Zr2Pt2Te3Se5 (#6), +1.6% uniaxial strain along [010], other dimensions held by DFT-HSE06 => theoretical bandgap 0.0 eV
Ca3Ir2O6 (R-3c) by v2-sregTM => theoretical bandgap 1.3 eV
PdO2F2 (#2), at 2 GPa by DD-RSH-CAM => theoretical bandgap 3.2 eV
GaAlAs2 (#115) by DFT-r2SCAN => theoretical bandgap 1.6 eV
BaSrNb4O12 (#10), -2.4% biaxial strain in the (100) plane by LAK => theoretical bandgap 3.5 eV [observed: unstrained Sr0.5Ba0.5Nb2O6 (tetragonal tungsten bronze, P4bm): band gap 3.26 eV (ceramic, spectroscopic ellipsometry)]
zircon-type ScVO4 (#141), -2.4% uniaxial strain along [001] by DFT-HSE06 => theoretical bandgap 4.3 eV [observed: unstrained ScVO4 (I41/amd): optical gap 3.49 eV (77 K, lowest band of the luminescence excitation spectrum)]
Hf3Zr2NbN6 (#156) by rSCAN => theoretical bandgap 0.0 eV
Sn5PbSe8 (#12) by r²SCAN+rVV10 => theoretical bandgap 0.0 eV
Gd3Te2F4 (#139) by DFT-PBEsol => theoretical bandgap 0.0 eV
CdHg2ZnTe4 (I-4), +0.8% biaxial strain in the (001) plane by CAM-B3LYP => theoretical bandgap 2.9 eV
wurtz-stannite AgCd2GaS4, -3.6% uniaxial strain along [001], other dimensions held by DFT-HSE06 => theoretical bandgap 2.4 eV [observed: unstrained AgCd2GaS4 (orthorhombic, Pmn21): optical gap 2.15 eV (300 K)]
CsInZnSe2 (#67) by GW (G0W0 from r²SCAN) => theoretical bandgap 0.5 eV
InNbP2O8 (#12), at 3 GPa by DFT-HSE06 => theoretical bandgap 2.4 eV
Hg3Zn3Se4Te2 (#156), -3% uniaxial strain along [0001] by DFT-r2SCAN (remark: doubtful: the gap is so narrow that the bands may be crossed or inverted) => theoretical bandgap 0.1 eV
NiAs-type ScTe (#194), -2.4% uniaxial strain along [11-20] by DFT-HSE06 => theoretical bandgap 0.0 eV
PuCo2 (#227) by PBEsol+SOC (remark: doubtful) => theoretical bandgap 0.0 eV
Cu2Ga4AsPSe4 (C222) by DFT-HSE06 => theoretical bandgap 1.1 eV
Co4NiCu5 (Cm), -1.2% biaxial strain in the (100) plane by DFT-PBEsol => theoretical bandgap 0.0 eV
Ba2SrY3Ag3Al3 (Imm2) by DFT-HSE06 => theoretical bandgap 0.0 eV
MgHfNi4 (#216), -1.2% biaxial strain in the (001) plane by DFT-HSE06 => theoretical bandgap 0.0 eV
Au8In2SnPbSb4 (#65), +4.5% shear strain between [100] and [010] by DFT-HSE06 => theoretical bandgap 0.0 eV
BiHBrI (#156) by rev-vdW-DF2 => theoretical bandgap 0.8 eV
Cu3Ni2AgIn2 (#160) by DFT-HSE06 => theoretical bandgap 0.0 eV
In3Se2S (#156) by r²SCAN+rVV10 => theoretical bandgap 1.0 eV